First-principles data

At the r2SCAN+rVV10 level, trigonal CaMg2Bi2 in P-3m1 shows a DOS effective mass md* of the conduction band of 1.1 m0, a 300 K effective density of conduction-band states NC of 2.8e+19 cm⁻³, an energy separation between the two lowest conduction bands of 0.75 eV, a mh* of 0.28 m0, a density-of-states mass md* for holes of 0.41 m0 and an effective valence band density of states (300 K) of 6.5e+18 cm⁻³. In the lab, it shows a hole mass of 0.46 m_e (single crystal, density-of-states mass from room-temperature Seebeck and Hall data). At the r²SCAN level, monoclinic Pd8AgGa2 in C2/m shows a R(450 nm) of 55 %, a R(550 nm) of 60 %, a R(633 nm) of 63 % and a R(650 nm) of 64 %. According to r²SCAN, orthorhombic Zr3CoCu2 in Cmmm has a ⟨q_Bader⟩(Zr) of 1.30 e, a ⟨q_Bader⟩(Co) of -1.42 e and a ⟨q_Bader⟩(Cu) of -1.24 e. According to r2SCAN+rVV10, orthorhombic TlBeMnTe3 in Cmcm has a main component Vzz of the EFG tensor at Mn of 2.50 ×10²¹ V/m², a ηQ(Mn) of 0.13, an absolute value of eQV_zz/h at the manganese nucleus of 19.9 MHz and a highest-frequency Mn NQR line of 5.96 MHz. According to HSE, monoclinic K2Ca3Cl8 in C2/m has a calculated band gap Eg of 6.84 eV. According to r2SCAN+rVV10, 119Sn Mössbauer spectroscopy of monoclinic CsKSnS3 in C2/m has a Sn isomer shift relative to CaSnO3 or SnO2 of 1.29 mm/s, an electric quadrupole splitting at the tin nucleus of 1.37 mm/s, a main component Vzz of the EFG tensor at Sn of -14.6 ×10²¹ V/m² and a ηQ(Sn) of 0.93. At the r²SCAN level, monoclinic Ni2Rh6Zn in C2/c shows a calculated band gap Eg of 0.00 eV. According to r²SCAN, rhombohedral RbRuF6 in R-3m has an E_f of -2.39 eV/atom. According to r²SCAN, orthorhombic LaAuIn2 in Cmcm has a dNN(Au–In) of 2.89 angstrom and a dNN(La–Au) of 3.23 angstrom. At the r²SCAN level, cubic Hf2MoNi in Fm-3m shows a R(450 nm) of 49 %, a R(550 nm) of 52 %, a R(633 nm) of 58 % and a R(650 nm) of 60 %. According to r2SCAN+rVV10 shifted to the HSE06 gap, WMo2Te2Se4 in P3m1 has a long-wavelength index of refraction of 3.68, a high-frequency dielectric constant ε∞ of 13.5, an index of refraction at 589 nm of 4.42, a static electronic birefringence of 0.825, a 589 nm birefringence of 1.249 and a lowest photon energy with direct absorption coefficient α_dir ≥ 1 μm⁻¹ of 1.43 eV. At the r²SCAN level, orthorhombic Ti3Mn4Ge4 in Immm shows a dNN(Mn–Ge) of 2.39 angstrom and a dNN(Ti–Ge) of 2.72 angstrom. At the r2SCAN+rVV10 level, triclinic C14H15N3O4S in P-1 shows an E_f of -0.18 eV/atom. At the HSE level, GdCu3Mn4O12 in Im-3 shows a highest Gd on-site moment magnitude within atom-centered spheres of 6.93 Bohr magnetons, a highest Mn on-site moment magnitude within atom-centered spheres of 2.91 Bohr magnetons and a highest Cu on-site moment magnitude within atom-centered spheres of 0.72 Bohr magnetons. According to r2SCAN+rVV10 shifted to the HSE06 gap, monoclinic Ag2AtF·H2O in P21 has a refractive index at 589 nm normal to the ab plane of 2.19, a real part of the refractive index for E ∥ b at 589 nm of 2.61 and an a-axis refractive index at 589 nm of 2.84. According to r2SCAN+rVV10, orthorhombic K2AgBi in Cmcm has a DOS effective mass md* of the conduction band of 0.24 m0, a 300 K effective density of conduction-band states NC of 2.9e+18 cm⁻³, an energy separation between the two lowest conduction bands of 0.13 eV, a mh* of 1.9 m0, a density-of-states mass md* for holes of 2.0 m0 and an effective valence band density of states (300 K) of 7e+19 cm⁻³. According to r2SCAN+rVV10, KCaSbS4 in P21/m has a K 3p electron count per atom (filled states) of 6.0, a centroid of the occupied K 3p PDOS (E_VBM = 0) of -12.91 eV, a Sb 5s electron count per atom (filled states) of 1.3, a centroid of the occupied Sb 5s PDOS (E_VBM = 0) of -10.63 eV, a Sb 5p electron count per atom (filled states) of 2.5 and a S 3p electron count per atom (filled states) of 4.9. According to r²SCAN, FeRh5Zn4 in P4/mmm has a Fe 3d electron count per atom (filled states) of 6.4, an occupied Fe 3d band center relative to the Fermi level of -3.75 eV, a Rh 4d electron count per atom (filled states) of 8.6, an occupied Rh 4d band center relative to the Fermi level of -2.15 eV, a Zn 3d electron count per atom (filled states) of 10 and an occupied Zn 3d band center relative to the Fermi level of -6.76 eV. At the r2SCAN+rVV10 level, orthorhombic Ca11ZnSb9 in Iba2 shows a Zn 3d electron count per atom (filled states) of 10, an occupied Zn 3d band center relative to the Fermi level of -7.02 eV, a Sb 5s electron count per atom (filled states) of 1.8, an occupied Sb 5s band center relative to the Fermi level of -8.60 eV, a Sb 5p electron count per atom (filled states) of 4.7 and an occupied Sb 5p band center relative to the Fermi level of -1.67 eV. According to r²SCAN, hexagonal YMg5 in P6/mmm has a calculated band gap Eg of 0.00 eV. At the r²SCAN level, orthorhombic Pd6Cu5As in Immm shows a Pd 4d electron count per atom (filled states) of 9.4, an occupied Pd 4d band center relative to the Fermi level of -3.09 eV, a Cu 3d electron count per atom (filled states) of 9.8, an occupied Cu 3d band center relative to the Fermi level of -2.24 eV, an As 4s electron count per atom (filled states) of 1.6 and an occupied As 4s band center relative to the Fermi level of -12.20 eV. At the r²SCAN level, orthorhombic InB4O7 in Pmn21 shows a G-modulus of 118 GPa, a Young's modulus of 278 GPa, a Poisson ratio (ν) of 0.18, a volumetric mass density of 4.44 g cm⁻³, a K of 143 GPa and a universal anisotropy of 0.16. At the r²SCAN level, EuBi3V4O16 in P-4m2 shows a mean atomic volume of 14.2 Å³ per atom. At the r²SCAN level, orthorhombic Ca3IrN3 in Cmcm shows a bulk resistivity times mean free path along the axis where the product is largest of 167 ×10⁻¹⁶ Ω m².